First-principles data

La$_2$BeGeO$_6$ (space group Fm$\bar{3}$m) was studied in r²SCAN, where its V/N equals 10.7 Å³ per atom.
beryllium silicate (space group Cc) was studied in HSE06, where its V/N equals 8.9 Å³ per atom. In experiments on Be2SiO4 (R-3), the volume is 8.85 Å³/atom (diffraction).
Within r²SCAN, La$_3$ThNi$_4$ (space group P3m1) is found to have a V/N of 25.6 Å³ per atom.
TaS3 (space group P21/m) was studied in r²SCAN+rVV10, where its V/N equals 18.1 Å³ per atom. In the lab, TaS3 (C2/m) shows a volume of 19.46 Å³/atom (293 K, diffraction).